Simulation summary

Calculations on the Sr-Mg-Ni-Ga compound SrMgNiGa (R3m) with DFT-LDA yield a volume of 21.5 Å^3/atom.
Calculations on the vanadium thallium fluoride VTl<sub>2</sub>F<sub>4</sub> (I4/mmm) (biaxial ε<sub>∥</sub> = +2.4%, (001) plane) with HISS yield a total magnetic moment per atom of 0.43 Bohr magnetons per atom.
Calculations on Cs2AgBiBr6 (Fm-3m) (+0.5% biaxial strain in the (001) plane) with M11 yield a computed lowest direct band-gap energy E<sub>dir</sub> of 7.861 eV. Measurements on Cs2AgBiBr6 (Fm-3m) find a smallest direct gap of 2.5 eV (film, optical absorption).
Calculations on the zirconium titanium germanide ZrTiGe (I4/mmm) with PET-OMat-S (machine-learned potential) yield a volume of 18.2 Å^3/atom.
With r²SCAN+D3(BJ), we obtain for ordered InI<sub>0.5</sub>Br<sub>0.5</sub> (P-1) (remark: doubtful: it relaxed to a cell whose proportions differ from the given one's by over 8%) a heat of formation of -0.73 eV per atom.
With PBE0, we obtain for Cu<sub>2</sub>ZnSiSSe<sub>3</sub> (Cm) a softest optical mode frequency at q = 0 (negative if unstable) of 68.77 1/cm.
With PET-OMAD-S (machine-learned potential), we obtain for the lutetium ruthenium phosphide Lu<sub>2</sub>RuP (Amm2) (remark: doubtful: it relaxed to a cell whose proportions differ from the given one's by over 8%) a B<sub>0</sub> of 100 GPa.
Calculations on ordered Sn<sub>0.125</sub>Ge<sub>0.25</sub>Si<sub>0.625</sub> (P-42m) (+2% [001] uniaxial strain) with SG4 yield a strain energy of 2.474 meV atom⁻¹ and a stress along the uniaxial loading direction (positive for tension) of 1.911 GPa.
Calculations on the Mo-Ga compound MoGa (Cmcm) with r²SCAN+rVV10 yield a mean density of states in a window of roughly ±0.2 eV centred on E<sub>F</sub> of 0.769 states/eV per atom and a ⟨v<sub>F</sub>⟩ of 3.739 10⁵ m/s.
Calculations on hexagonal diamond Sn (P6<sub>3</sub>/mmc) with vdW-DF2 (remark: without LO-TO splitting) yield a maximum zone-center phonon frequency (no LO-TO splitting) of 162 1/cm. In experiments on Sn (β-Sn, I41/amd), the highest zone-centre phonon is 132.5 cm⁻¹ (Γ5 mode, neutron scattering).
With SevenNet-l3i5 (machine-learned potential), we obtain for Sn<sub>3</sub>NO<sub>4</sub>F<sub>3</sub> (R3) a heat of formation of -1.35 eV per atom.
Calculations on the Sr-Mg-La compound SrMgLa<sub>2</sub> (Pmm2) (same cell size and shape as CaMgLa<sub>2</sub>) with hybrid DFT (HSE06) yield a mean density of states in a window of roughly ±0.2 eV centred on E<sub>F</sub> of 0.953 states/eV per atom and a ⟨v<sub>F</sub>⟩ of 3.054 10⁵ m/s.
With HSE06+D3(BJ), we obtain for BiGaSb<sub>2</sub>S<sub>6</sub> (R3m) (remark: without LO-TO splitting) a maximum zone-center phonon frequency (no LO-TO splitting) of 315 1/cm.
Calculations on In<sub>2</sub>PbBr<sub>2</sub>I<sub>2</sub> (C2/m) with hybrid DFT (HSE06) yield a computed bandgap of 2.26 eV.
Calculations on the Co-Ni-Cu-Sn compound Co<sub>2</sub>NiCu<sub>3</sub>Sn<sub>6</sub> (R-3) (at 12 GPa) with N12 yield a volume of 15.8 Å^3/atom.
With SG4, we obtain for GaAlPAs (R3m) a volume of 21.3 Å^3/atom.